Task: estimate the HSE06 result for the (10-10) facet of Ba2Au6Ge3 (P-62m) (13.6 Å thin film) (remark: doubtful: it includes the strain energy of another functional's geometry).
Answer: surface energy 0.5 J/m²

Task: estimate the SevenNet-l3i5 (machine-learned potential) result for the neutral Cl_Mn defect in Tl2MnCl2Br4 (I4/mmm) (36-atom host supercell, chemical potentials taken from the elemental phases) (remark: doubtful: the cell's symmetry or starting geometry may have kept it from a lower structure).
Answer: formation energy E_f 5.5 eV

Task: estimate the r²SCAN+rVV10 result for the neutral Va_Sb defect (site 2 of 2) in ordered AlP0.4Sb0.6 (Imm2) (supercell size: 30 atoms).
Answer: net spin magnetization integrated over the cell 1 μ_B and maximum local spin moment 0.088 μ_B

Q: What does HSE06 give for the Al_Cd defect (next to 4 Se) in Cd3Se2Te (P31m) (1 out of 18)?
A: The computed largest gap near E_F is 1.162 eV and the computed electronic gap between occupied and empty levels is 0.000 eV.

Task: estimate the PBE0 result for CdSnPSb (P1).
Answer: computed largest gap near E_F 1.388 eV and computed electronic gap between occupied and empty levels 1.388 eV

When undoped CuGaS2 (chalcopyrite, I-42d) is measured, the band gap is 2.4 eV.
Q: What does HSE06 give for Na substituting for Ga in chalcopyrite CuGaS2 (I-42d) (1 in 8)?
A: The computed largest gap near E_F is 2.041 eV, the computed electronic gap between occupied and empty levels is 0.000 eV, the net spin magnetization integrated over the cell is 0.000 μ_B and the maximum local spin moment is 0.002 μ_B.

Task: estimate the BLYP result for the (11-20) facet of LaAu2ZnGa2 (P-3m1) (8.8 Å thin film).
Answer: electronic DOS in a window of about ±0.2 eV centered on the Fermi energy 0.673 states/eV per atom

Q: What does SevenNet-l3i5 (machine-learned potential) give for LaRh3In4 (Im-3m)?
A: The atomic volume is 20 Å³ per atom.

Task: estimate the r²SCAN result for the neutral Va_Au defect (site 3 of 5) in Au14AgAl (P4/mmm) (supercell size: 32 atoms).
Answer: electronic DOS in a window of about ±0.4 eV centered on the Fermi energy 0.279 states/eV per atom

Task: estimate the PET-OMAD-S (machine-learned potential) result for Au substituting for Nb in 1T-NbS2 (P-3m1) (1 in 9) (remark: doubtful: it includes the strain energy of another functional's geometry).
Answer: substitution energy E_sub 4.4 eV

Task: estimate the PBEsol+DMFT result for Mn3Ge (I4/mmm).
Answer: largest long-lived d-shell local moment in the paramagnetic state 2.088 μ_B and largest equal-time local magnetic moment of any d shell 2.682 μ_B

Q: What does r²SCAN give for Ba2CaAlGaP4 (Cm) (remark: doubtful)?
A: The harmonic mean of the directional hole effective masses is 0.818 mₑ.

When VMoO5 (P4/n) is measured, the ordered moment is 0.41 μB (for V, 2 K, neutron powder diffraction).
Q: What does GGA-PBEsol give for VMoO5 (P4/n)?
A: The electronic DOS in a window of about ±0.4 eV centered on the Fermi energy is 0.289 states/eV per atom, the degree of spin polarisation around E_F is 11.08 % and the maximum local spin moment is 0.180 μ_B.

Q: What does LDA give for the (100) facet of HfO2 (C2/m) (10.3 Å thin film)?
A: The E_vac − E_VBM is 7.3 eV.

Task: estimate the PET-OMat-S (machine-learned potential) result for Rb3KNa2Li2Te4 (Fmm2).
Answer: polycrystalline shear wave velocity 1.599 km/s and Debye temperature Θ_D from the average sound velocity 161.7 K

Q: What does r²SCAN give for the Mo_Sc defect in AlB2-type ScB2 (1 out of 18)?
A: The lattice constant a is 3.131 Å, the length of lattice vector c is 3.506 Å, the average distance from the dopant site to its 12 nearest neighbors is 2.492 Å and the lattice volume change on a per-atom basis is -1.308 %.